According to SevenNet-l3i5 (machine-learned potential), the (0001) surface of MnFe4 (R-3m) (8.0 Å film) has a surface energy σ of 2.43 J/m2.
At the hybrid DFT (HSE06) level, SrBiO3 (R-3, no. 148) shows a theoretical E_gap of 1.45 eV.
According to DFT-PBEsol, a Sb-on-Te substitution in BaH2TeO2F4 (Pmn21, no. 31) (site fraction 1/4) has an energy of substitution of 0.04 eV.
According to vdW-DF-cx, a (001)-oriented NbNiSi surface (Pnma, no. 62) (7.0 Å thick) has a work function φ of 3.99 eV.
At the PET-MAD-S 1.6+D3(BJ) (machine-learned potential) level, LaScH2I4 (C2/m, no. 12) shows a compression modulus of 25 GPa.
According to r²SCAN+SOC, Zr2TeSe (Amm2, no. 38) has a density of states within about 0.4 eV of the Fermi energy of 0.436 states/eV per atom and an alloy formation enthalpy from the P63/mmc parent compounds ZrTe and ZrSe of 38.78 meV atom⁻¹.
According to HSEsol, a Ta-on-Ca substitution in CaCu2O3 (Pmmn, no. 59) (site fraction 1/8) has a density of states within about 0.4 eV of the Fermi energy of 0.174 states/eV per atom.
Experiment gives undoped CuCNS (P63mc) a band gap of 3.6 eV. At the M05-2X level, a Se-on-N substitution in beta-CuCNS (P63mc, no. 186) (site fraction 1/8) (remark: doubtful: the run may have ended in a false, metastable or unconverged electronic or spin state) shows a theoretical largest energy gap near the Fermi level of 2.212 eV.
According to DFT-PBEsol, a (110) film of RaTe (about 13 Å thick, with Ba for the outermost Ra) has a valence band maximum below the vacuum level of 3.93 eV.
At the evGW0@r²SCAN level, GaAlAs2 (Pm, no. 6) shows a theoretical largest energy gap near the Fermi level of 1.823 eV and a theoretical energy gap between occupied and unoccupied states of 1.823 eV.
At the HSE12 level, Rh2Al3 (P-3m1) shows a density of states within about 0.4 eV of the Fermi energy of 0.395 states/eV per atom.
According to DFT (r2SCAN), the (101) surface of SrCu4Sn2 (I4/mcm) (5.6 Å film) has a theoretical E_gap of 0.00 eV.